C4H5CdN2O4P (P21/c): calculated and measured properties

Volume. Calculations give 10.63 Å³/atom with r2SCAN+rVV10. In the lab it is 11.02 Å³/atom (293 K, diffraction).